Computed values

PdCaO$_{3}$ in P6$_{3}$mc was studied in PBEsol, where its calculated minimum vertical band gap equals 1.624 eV.

Within LDA, CuBS2 in I-42d (remark: doubtful: it includes the strain energy of another functional's geometry) is found to have a formation enthalpy of -0.50 eV/atom.

SnHgZnGeP$_{4}$ in I-4 was studied in HSE06, where its ω$_{max}$(Γ) of the simulation cell equals 386.8 cm-1 and its energy relative to the composition-weighted average of Hg$_{2}$SnGeP$_{4}$ and Zn$_{2}$SnGeP$_{4}$ in their I-4 forms equals -3.627 meV/atom.

Zn$_{2}$Pb$_{2}$S$_{3}$Te in Pm was studied in MACE-MPA-0 (machine-learned potential) (remark: without LO-TO splitting), where its ω$_{max}$(Γ) equals 286 cm-1.

SnInAs in F-43m was studied in PBEsol+D3(BJ), where its formation enthalpy equals 0.22 eV/atom.

RhZr$_{2}$Mg in P4mm (P = 6 GPa) was studied in LAK, where its average volume per atom equals 19.3 Å³/atom.

Ba2ScBiO6 in R-3 was studied in HSE06 (remark: doubtful: the cell is unstable against strain in DFT), where its incompressibility equals 140 GPa.

Within PBEsol, B3 magnesium telluride (uniaxially strained by +0.8% along [001]) is found to have a calculated band gap of 2.33 eV. When unstrained MgTe (F-43m) is measured, the band gap is 3.67 eV (2 K).